Simulation summary

Within AM05, Ru2 Ti1 W1 (#123) (in the TiNbRu<sub>2</sub> lattice) is found to have a computed bandgap energy of 0.00 eV.
Cd2 S1 Se2 Zn1 (#8) ((100) biaxial strain, ε<sub>∥</sub> = +2%, ε<sub>⊥</sub> = 0) was studied in HSE06@PBE (remark: doubtful: the k-mesh, or the interpolation on it, may be too coarse), where its computed bandgap energy equals 1.52 eV.
Hf1 N3 Zr2 (#12) ([100], [010] shear strain component = +2.25%) was studied in optB88-vdW, where its computed bandgap energy equals 0.00 eV.
Within HSE03, Te3O4 (Pmmm) (remark: doubtful: the step to a band edge, which was taken from another method's bands, may not hold here) is found to have a computed bandgap energy of 0.20 eV.
Within SCAN, Ni3 Pd1 (#225) is found to have a computed bandgap energy of 0.00 eV.
Ag1 Al3 Co2 (#8) (under 1.5 GPa pressure) was studied in SCAN, where its computed bandgap energy equals 0.00 eV.
Within r²SCAN, S1 Se2 Zn3 (#119) (under uniaxial strain of -3% in the [001] direction) is found to have a computed bandgap energy of 2.10 eV.
MgZnO2 (P3m1) (+3% biaxial strain in the (0001) plane, other dimensions held) was studied in GW (G0W0@PBE), where its computed bandgap energy equals 3.15 eV. Experimentally, MgZnO2 (alloy, P63mc) has a band gap of 4.5 eV (film).